DFT results

With PBEsol, we obtain for a 2D sheet of TiMoTe4 a work function φ of 4.87 eV.

With HSE06@PBE, we obtain for HfSn3O8 in C2/m a theoretical minimum direct band gap of 3.707 eV.

With SevenNet-0 (machine-learned potential), we obtain for MgZnF4 in Cmmm a G_VRH of 39.05 GPa and a VRH-averaged elastic modulus E of 102.8 GPa.

With PBEsol, we obtain for cubic Cu4OS in P-43m, #215 an average volume per atom of 15.5 A^3/atom.

With PET-MAD-S 1.6+D3(BJ) (machine-learned potential), we obtain for cubic caesium lead iodide in Pm-3m, #221 (under an applied pressure of 2 GPa) an average volume per atom of 45.4 A^3/atom. As measured, CsPbI3 (Pnma) at ambient pressure has a volume of 44.39 Å³/atom (293 K, diffraction).

With PBEsol, we obtain for orthorhombic Ag2CuSn in Pmm2, #25 a near-Fermi-level density of states (DOS, window half-width ≈ 0.2 eV) of 0.270 states/eV per atom.

Calculations on orthorhombic gallium sesquisulfide in Imm2, #44 with PBEsol+D3(BJ)+SOC yield a theoretical band-gap energy of 1.51 eV. In experiments on Ga2S3 (monoclinic, Cc), the band gap is 3.05 eV (single crystal, 300 K, thermoreflectance).

With PBEsol, we obtain for rhombohedral cadmium zirconate in R3c, #161 (+3% axial strain along [1-100] at fixed cross-section) an average distance from each atom to its closest neighbor of 2.103 Å, a shortest Cd–neighbor distance in the first coordination shell of 2.243 Å and a maximum first-shell bond length around cadmium of 2.544 Å.

Calculations on trigonal Ga2AlP3 in P3m1, #156 with B3LYP yield a theoretical band-gap energy of 2.97 eV.

With r2SCAN, we obtain for cubic Sr2NbSnO6 in Fm-3m, #225 a near-Fermi-level density of states (DOS, window half-width ≈ 0.2 eV) of 0.697 states/eV per atom.

With r2SCAN+D3(BJ), we obtain for RbLaSn2O6 in P4/mmm an effective mass of electrons of 0.23 m0.

With revPBE+D3, we obtain for Na2O in Pnma a ΔE relative to P63/mmc of -53.43 meV/atom.